DFT (r2SCAN) run on AgCr2S4 (space group P2/m) finished: volume = 19 Å³ per atom
r²SCAN+rVV10 run on C32H30CoN2O10 (space group No. 2) finished: volume = 9 Å³ per atom
r²SCAN+U run on V6Cu7O19 (space group No. 2) finished: volume = 11 Å³ per atom
DFT (r2SCAN) run on YRh2Ga3 (space group P6/mmm) finished: volume = 17 Å³ per atom
r²SCAN+rVV10 run on C15H14Cl2FNO3 (space group No. 2) finished: volume = 10 Å³ per atom
DFT (r2SCAN) run on SrCO3 (space group P21/m) finished: volume = 13 Å³ per atom; vs measured: SrCO3 (Pnma): volume = 12.76 Å³/atom (diffraction)
DFT (r2SCAN) run on CmCrPo2O (space group No. 12) finished: volume = 24 Å³ per atom
DFT (r2SCAN) run on AuCu3-type Pd3Lu finished: volume = 17 Å³ per atom; vs measured: volume = 16.35 Å³/atom (diffraction)
r²SCAN+U run on MnSnF6 (space group P312) finished: volume = 14 Å³ per atom; vs measured: MnSnF6 (R-3): volume = 14.93 Å³/atom (diffraction)
DFT (r2SCAN) run on La2PdAgAs2O2 (space group P-4m2) finished: volume = 19 Å³ per atom
r²SCAN+rVV10 run on BiCa6Sb3 (space group No. 36) finished: volume = 36 Å³ per atom
DFT (r2SCAN) run on NiGaS2 (space group I212121) finished: volume = 18 Å³ per atom
r²SCAN+rVV10 run on ZrAg2Cs2Te4 (space group No. 21) finished: volume = 36 Å³ per atom; vs measured: volume = 35.74 Å³/atom (diffraction)
DFT (r2SCAN) run on SnY4C2S (space group No. 187) finished: volume = 21 Å³ per atom
r²SCAN+rVV10 run on HfBiTe (space group No. 166) finished: volume = 30 Å³ per atom
DFT (r2SCAN) run on CuTi2ZrN (space group No. 123) finished: volume = 15 Å³ per atom
r²SCAN+U run on V2TiK3O8 (space group No. 12) finished: volume = 15 Å³ per atom
r²SCAN+rVV10 run on La6Sb3Se2S (space group C2/m) finished: volume = 31 Å³ per atom
DFT (r2SCAN) run on V4Ni2N (space group Fd-3m) finished: volume = 11 Å³ per atom
DFT (r2SCAN) run on TaCoAu (space group I4mm) finished: volume = 15 Å³ per atom
DFT (r2SCAN) run on PdRhCo (space group No. 156) finished: volume = 13 Å³ per atom
DFT (r2SCAN) run on Co4Zr2HfAs4 (space group No. 6) finished: volume = 16 Å³ per atom
DFT (r2SCAN) run on CaNiGa3 (space group I4mm) finished: volume = 18 Å³ per atom
r²SCAN+rVV10 run on SnHgSrS4 (space group No. 40) finished: volume = 26 Å³ per atom
r²SCAN+U+rVV10 run on Mn2KCs2Cl7 (space group No. 139) finished: volume = 28 Å³ per atom
DFT (r2SCAN) run on ZrCdK2O4 (space group No. 10) finished: volume = 15 Å³ per atom
r²SCAN+rVV10 run on C6H4Au2Cl6N2S2 (space group No. 15) finished: volume = 18 Å³ per atom; vs measured: volume = 18.07 Å³/atom (100 K, diffraction)
DFT (r2SCAN) run on Ba6Au3P (space group P21/c) finished: volume = 42 Å³ per atom
DFT (r2SCAN) run on NaAsP2O8 (space group No. 12) finished: volume = 12 Å³ per atom
DFT (r2SCAN) run on Sc2Ru3Ga (space group R-3m) finished: volume = 16 Å³ per atom
DFT (r2SCAN) run on Rh2HfY2 (space group No. 127) finished: volume = 22 Å³ per atom
DFT (r2SCAN) run on TiYSi3 (space group No. 194) finished: volume = 18 Å³ per atom